KAlTe2 (C2/c), (001) surface, against: water by band alignment in G0W0 (on r2SCAN's bands) => IP (G0W0) 6.07 eV, E_vac − E_CBM (G_0W_0) 2.40 eV, CBM energy above the H⁺/H₂ redox level at pH 7 (G₀W₀) 1.63 eV, depth of the G₀W₀ valence band maximum below the water oxidation level at pH 7 0.81 eV, limiting driving force for water splitting at pH 7 on the most stable surface (G0W0) 0.81 eV
Bi4Nb10WTcO36 (P-1) by r2SCAN => density ρ 6.52 g/cc, E_hull (compound itself excluded from the hull) 20 meV per atom
BiTa8V7O40 (Cm) by r2SCANh => atomic volume 16.4 A^3/atom
Ca2NiSi3(001) slab (Fddd), NM calculation by PBEsol => WF 1.92 eV
CsHf6Si6Sb4Te2 (I4/mmm) by r2SCAN+rVV10 => atomic volume 21.5 A^3/atom
Ge2VO6 (P42/mnm) by r2SCAN+U => compression modulus 256 GPa
CuW2O6 (R32) by r2SCAN => net magnetization 0.00 Bohr magnetons per atom
Gd2B5 (P21/c) by r2SCAN => modulus of rigidity 97 GPa, Young's modulus 231 GPa
ordered In0.5Ga0.5Bi (I-42d) by r2SCAN+rVV10 => A({001})/A_total from the Wulff construction 0.0 %
Bi2ZrO4Se (P4/mmm) by r2SCAN => modulus of rigidity 53 GPa, Young's modulus 139 GPa
Zn2TaN3 (Cmc21) by HSE06 => computed bandgap 3.61 eV; vs measured: Zn2TaN3 (alloy, P63mc): band gap 2.4 eV (film, UV-Vis absorption)
Li4NBr (P4/mmm) by r2SCAN => density ρ 2.59 g/cc, E_hull (compound itself excluded from the hull) 40 meV per atom, cohesive energy 2.93 eV atom⁻¹
Li8Ti18N27 (P-31m) by r2SCAN => formation energy -1.56 eV atom⁻¹
Mn5FeCo6 (Cmmm) by r2SCAN => atomic volume 11.5 A^3/atom
HfZrI8 (P2/c) by r2SCAN => net magnetization 0.00 Bohr magnetons per atom
Co8AlTi3TcSi16O51 (P1) by r2SCAN+U+rVV10 => atomic volume 16.2 A^3/atom